First-principles data

BiCr4LiO8 [#44] | PW91 | largest local spin magnetic moment μ_spin 2.700 Bohr magnetons
C3FePt6 [#8] | GGA-PBE | largest local spin magnetic moment μ_spin 2.280 Bohr magnetons
Al2CoO4 [#227], biaxially strained by +3.6% in the (001) plane | r²SCAN | largest local spin magnetic moment μ_spin 2.462 Bohr magnetons | strain energy 19.46 meV atom⁻¹ | mean in-plane stress (negative in compression) 8.963 GPa [experiment: unstrained Al2CoO4 (spinel, Fd-3m): ordered moment = 2.4 μB (powder, for Co, 1.6 K, zero-field 59Co NMR with measured hyperfine coupling)]
Al3Ba5Cr2Sn [#187] | GGA-PBE | largest local spin magnetic moment μ_spin 3.770 Bohr magnetons
Li3O5RuV [#2] | r²SCAN | largest local spin magnetic moment μ_spin 1.640 Bohr magnetons
CrI2 [#4], biaxially strained by +3% in the (010) plane | HSE06 | largest local spin magnetic moment μ_spin 3.827 Bohr magnetons [experiment: unstrained CrI2 (Cmc21): ordered moment = 2.95 μB (for Cr, 8 K, time-of-flight neutron powder diffraction)]
EuFe4Ge2 [#136] | PBE+U | largest local spin magnetic moment μ_spin 6.740 Bohr magnetons
Cl4MnNi [#65] | GGA-PBE | largest local spin magnetic moment μ_spin 4.182 Bohr magnetons
pyrochlore Mn2O7Y2 | SCAN | largest local spin magnetic moment μ_spin 2.790 Bohr magnetons
AlCr2O6V [#146], biaxially strained by -1% in the (0001) plane | PW91 (remark: not the ground state) | largest local spin magnetic moment μ_spin 2.884 Bohr magnetons
Mn3NiO8Rb [#12] | r²SCAN | largest local spin magnetic moment μ_spin 2.990 Bohr magnetons
Cr4FeMgO8 [#44], ε_[100] = -0.75%, uniaxial | r²SCAN | largest local spin magnetic moment μ_spin 3.564 Bohr magnetons
Cr2Mg2O8V [#64] | r²SCAN | largest local spin magnetic moment μ_spin 1.920 Bohr magnetons
CdI2-type FeI2, biaxially strained by -3% in the (0001) plane | rev-vdW-DF2 | largest local spin magnetic moment μ_spin 3.311 Bohr magnetons | strain energy 11.77 meV atom⁻¹ | mean in-plane stress (negative in compression) -2.268 GPa [experiment: unstrained FeI2 (P-3m1): ordered moment = 3.7 μB (for Fe)]
CrLiMg6O8 [#123] | r²SCAN | largest local spin magnetic moment μ_spin 2.371 Bohr magnetons
FeGe2Pt [#4], biaxially strained by +1.2% in the (001) plane | r²SCAN | largest local spin magnetic moment μ_spin 2.386 Bohr magnetons
MnS [#36], at the lattice parameters of MnSe | GGA-PBEsol | largest local spin magnetic moment μ_spin 4.080 Bohr magnetons [experiment: unstrained MnS (α, Fm-3m): ordered moment = 5 μB (for Mn, low temperature, neutron diffraction)]
MnTe [P63/mmc], +2% biaxial strain in the (0001) plane, other dimensions held | r²SCAN | largest local spin magnetic moment μ_spin 4.164 Bohr magnetons [experiment: MnTe (P63/mmc): ordered moment = 4.62 μB (for Mn, at 2 K, by neutron diffraction, on a single crystal)]
Cr2Cu3F12Li [#65] | r²SCAN | largest local spin magnetic moment μ_spin 2.900 Bohr magnetons
CaFeOS [#36], biaxially strained by -1.5% in the (001) plane, cell otherwise fixed | vdW-DF-cx | largest local spin magnetic moment μ_spin 2.898 Bohr magnetons
As2Cl2CrZn3 [#35], +6.75% [010]/[001] shear strain | HSEsol | largest local spin magnetic moment μ_spin 3.485 Bohr magnetons
stannite Cu2MnSnS4 [I-42m], -0.75% biaxial strain in the (001) plane | HSEsol | largest local spin magnetic moment μ_spin 4.141 Bohr magnetons [experiment: unstrained Cu2MnSnS4 (I-42m): ordered moment = 4.28 μB (single crystal, for Mn, 2 K, single-crystal neutron diffraction)]
CrCsNaO3 [#63] | r²SCAN | largest local spin magnetic moment μ_spin 2.040 Bohr magnetons
Mn2Ni3O7 [#36] | PBE+U | largest local spin magnetic moment μ_spin 3.400 Bohr magnetons